DFT results

| Crystal | Space group | System | Method | Result | observed |
|---|---|---|---|---|---|
| orthorhombic FeTeSe | Pmn2$_{1}$, no. 31 | +0.75% [010] uniaxial strain | PET-OMat-S (machine-learned potential) | lowest optical phonon at the zone centre (negative if imaginary) 112.9 cm⁻¹ | - |
| MgZnSiO4 | Imma | - | MACE-MPA-0 (machine-learned potential) | lowest optical phonon at the zone centre (negative if imaginary) 94.87 cm⁻¹ | - |
| Hf3Nb2N5 | R-3m | - | PET-OMat-S (machine-learned potential) | lowest optical phonon at the zone centre (negative if imaginary) 79.01 cm⁻¹ | - |
| tetragonal Rb$_{5}$Sr$_{2}$As$_{3}$ | I4/mmm, no. 139 | - | MACE-MPA-0 (machine-learned potential) | lowest optical phonon at the zone centre (negative if imaginary) 32.08 cm⁻¹ | - |
| CdVO3 | Cmmm | - | DFT (PBEsol) | lowest optical phonon at the zone centre (negative if imaginary) -183.3 cm⁻¹ | - |
| rhombohedral ordered ScIn$_{0.5}$Ga$_{0.5}$O$_{3}$ | R3, no. 146 | - | SevenNet-l3i5 (machine-learned potential) | lowest optical phonon at the zone centre (negative if imaginary) 152.5 cm⁻¹ | - |
| orthorhombic ordered Si$_{0.5}$Ge$_{0.5}$ | Pmma, no. 51 | -0.8% [001] uniaxial strain | Tersoff (force field) | lowest optical phonon at the zone centre (negative if imaginary) 179.0 cm⁻¹ | - |
| orthorhombic ordered Hf$_{0.5}$Zr$_{0.5}$O$_{2}$ | Cmmm, no. 65 | - | SevenNet-l3i5+D3(BJ) (machine-learned potential) | lowest optical phonon at the zone centre (negative if imaginary) 109.3 cm⁻¹ | - |
| TaRuCu2 | P4/mmm | - | PET-OMat-S (machine-learned potential) | lowest optical phonon at the zone centre (negative if imaginary) 127.9 cm⁻¹ | - |
| monoclinic CuSbS$_{2}$ | C2/m, no. 12 | - | PET-MAD-S 1.6 (machine-learned potential) | lowest optical phonon at the zone centre (negative if imaginary) -110.9 cm⁻¹ | - |
| rock-salt HfC | Fm-3m | -1% uniaxial strain along [001] | PET-MAD-S 1.6 (machine-learned potential) | lowest optical phonon at the zone centre (negative if imaginary) 405.2 cm⁻¹ | - |
| rhombohedral Li$_{4}$AuCuSb$_{2}$ | R3m, no. 160 | ε$_{biax}$ = +3% in the (0001) plane | PET-OMat-S (machine-learned potential) | lowest optical phonon at the zone centre (negative if imaginary) 30.19 cm⁻¹ | - |
| tetragonal HfNbTi$_{2}$O$_{8}$ | P422, no. 89 | - | PET-OMat-S (machine-learned potential) | lowest optical phonon at the zone centre (negative if imaginary) 99.45 cm⁻¹ | - |
| VS$_{2}$ | - | nanosheet, uniaxially strained in-plane by +1.5%, normal to a shortest lattice vector | SevenNet-0 (machine-learned potential) | lowest optical phonon at the zone centre (negative if imaginary) 83.01 cm⁻¹ | - |
| rock-salt PbSe | Fm-3m | -0.8% biaxial strain in the (001) plane | DFT (PBE) | lowest optical phonon at the zone centre (negative if imaginary) 29.43 cm⁻¹ | - |
| zinc-blende InP | F-43m | +2% uniaxial strain along [111] | PBE+D3(BJ) | lowest optical phonon at the zone centre (negative if imaginary) 292.0 cm⁻¹ | - |
| orthorhombic MnCoF$_{4}$ | Cmmm, no. 65 | - | CHGNet 0.3.0 (machine-learned potential) | lowest optical phonon at the zone centre (negative if imaginary) 52.97 cm⁻¹ | - |
| gamma-CuBr | - | -0.8% [110] uniaxial strain | BLYP | lowest optical phonon at the zone centre (negative if imaginary) 105.7 cm⁻¹ | - |
| trigonal CoCuSnBi | P3m1, no. 156 | - | PET-OMat-S (machine-learned potential) | lowest optical phonon at the zone centre (negative if imaginary) 106.2 cm⁻¹ | - |
| K2CaC2O6 | R-3m | +3% uniaxial strain along [1-100] | DFT (PBEsol) | lowest optical phonon at the zone centre (negative if imaginary) 48.22 cm⁻¹; mean electronic relative permittivity 2.606; long-wavelength refractive index (mean over directions) 1.614 | unstrained K2CaC2O6 (R-3m): refractive index 1.605 (at 589 nm, in the basal plane) |
| cubic Co$_{3}$Fe | Pm-3m, no. 221 | - | PET-OMat-S (machine-learned potential) | lowest optical phonon at the zone centre (negative if imaginary) 189.4 cm⁻¹ | - |
| orthorhombic TiSiO$_{4}$ | Cmmm, no. 65 | ε$_{biax}$ = +0.75% in the (001) plane | DFT (PBEsol) | lowest optical phonon at the zone centre (negative if imaginary) 61.22 cm⁻¹ | - |
| hcp Sc | - | at 3 GPa | DFT (PBE) | lowest optical phonon at the zone centre (negative if imaginary) 136.5 cm⁻¹ | - |
| WSeTe | - | nanosheet | DFT (PBE) | lowest optical phonon at the zone centre (negative if imaginary) 80.48 cm⁻¹ | - |